## TiMoCN (R3m)
GGA-PBE results
formation energy from the elements: -0.75 eV atom⁻¹

## ZrTaSi2 (R-3m)
LDA results
cell volume per atom: 17.4 Å³/atom

## SbBN₂ (P3m1)
PET-OMAD-S (machine-learned potential) results
lowest zone-center optical phonon frequency (negative if imaginary): 168.2 1/cm

## HgZn2S3 (P3m1), +1% biaxial strain in the (0001) plane, other dimensions held
r²SCAN results
CBM effective mass: 0.15 m0

## CdTiNSb (P3m1), on the lattice of HgTiNSb
GGA-PBE results
mean NN distance: 2.187 angstrom
average nearest-neighbor distance at the 8-coordinate Cd site: 2.894 angstrom

## intermetallic MnFe₃ (P4/mmm), -2% biaxial strain in the (110) plane
GGA-PBE results
lattice strain perpendicular to the (110) planes: 2.709 %

## Ge3Si (R3m), -1.2% biaxial strain in the (11-20) plane
SevenNet-0 (machine-learned potential) results
strain-induced change in total energy: 1.949 meV/atom
avg. in-plane stress (+ = tension): -1.166 GPa

## InSc5Al2N8 (I-4m2)
PET-OMat-S (machine-learned potential) results
lowest zone-center optical phonon frequency (negative if imaginary): 108.6 1/cm

## Sr₂RuFeO₆ (strontium ruthenium iron oxide) (P4/mmm)
GGA-PBEsol results
cell volume per atom: 11.5 Å³/atom

## hafnium diselenide (HfSe₂) (Fm3̄m)
LDA results
computed bandgap: 0.00 eV
experiment: HfSe2 (CdI2-type layered hexagonal, P-3m1): band gap 1.22 eV (single crystal, 300 K, optical absorption)

## TiSiTaC₃ (C222₁)
PW91 results
remark: doubtful: it includes the strain energy of another functional's geometry
formation energy from the elements: -0.03 eV atom⁻¹

## palladium ditelluride (PdTe₂), two-dimensional crystal
r²SCAN results
remark: doubtful
harmonic mean of the directional hole effective masses: 1.052 m0

## ordered Si₀.₅Ge₀.₁₂₅Sn₀.₃₇₅ (Cm)
PET-MAD-S 1.6 (machine-learned potential) results
bulk elastic modulus: 62 GPa

## intermetallic Mg₂PdZn (P4/mmm)
GGA-PBEsol results
remark: without LO-TO splitting
ω_max(Γ): 297 1/cm

## Al₆P₅As (P3m1)
HSE06@PBE results
computed Eg (direct): 2.732 eV

## ordered Ga₁.₅Al₀.₅O₃ (Cm), +4.5% shear strain between [100] and [010]
rSCAN results
CBM effective mass: 0.28 m0

## BiGe2SbTe5 (P3m1)
MACE-MPA-0 (machine-learned potential) results
remark: doubtful: it includes the strain energy of another functional's geometry
formation energy from the elements: -0.16 eV atom⁻¹

## ordered HgS₀.₇₅Se₀.₂₅ (P3m1)
GGA-PBEsol results
formation energy from the elements: -0.19 eV atom⁻¹

## Co₂NI (P4̄m2)
revPBE results
DOS near EF (about ±0.2 eV): 1.070 states/eV per atom
mean magnitude of the group velocity on the Fermi surface: 1.983 10⁵ m/s

## ScInGa2O6 (P-3m1)
MS2 results
computed Eg (direct): 2.577 eV

## WTa5N6 (C2/m)
r²SCAN results
DOS near EF (about ±0.4 eV): 0.287 states/eV per atom

## sphalerite zinc selenide, -1% biaxial strain in the (111) plane
WC results
strain-induced change in total energy: 2.486 meV/atom

## NbTiC (niobium titanium carbide) (P3m1)
SevenNet-l3i5 (machine-learned potential) results
bulk elastic modulus: 131 GPa

## ordered Zr₀.₅Ti₀.₅N (Pmmn)
GGA-PBE results
formation energy from the elements: -1.62 eV atom⁻¹

## ordered CsGeCl₁.₅Br₁.₅ (P4̄m2)
HSE06@PBE results
computed bandgap: 0.98 eV

## CrNb2CN2 (Immm), +3.6% biaxial strain in the (001) plane
GGA-PBE results
net spin moment: 0.40 μ_B/atom

## Li₂BC₂ (I4/mmm)
r²SCAN results
DOS near EF (about ±0.2 eV): 0.264 states/eV per atom

## InGaNAs (R3m), -1.2% biaxial strain in the (0001) plane
GGA-PBE results
lattice strain perpendicular to the (0001) planes: 1.104 %

## Rb₂IrF₆ (rubidium iridium fluoride) (P3̄m1)
SevenNet-0 (machine-learned potential) results
cell volume per atom: 17.7 Å³/atom
experiment: volume 16.45 Å³/atom (296 K, diffraction)

## ordered Hf₀.₅Zr₀.₅O₂ (P4̄m2)
GGA-PBE results
ρ: 8.087 g/cm^3
mean NN distance: 2.073 angstrom
a-axis length: 3.609 angstrom
c lattice constant: 5.262 angstrom
average nearest-neighbor distance at the 4-coordinate Zr site: 2.076 angstrom

## ScAgSe₂ (scandium silver selenide) (P2₁2₁2₁), on the lattice of LuAgSe2
HSE results
computed Eg (direct): 1.798 eV

## CrW₂NbC₄ (chromium tungsten niobium carbide) (Pmm2)
GGA-PBE results
formation energy from the elements: -0.11 eV atom⁻¹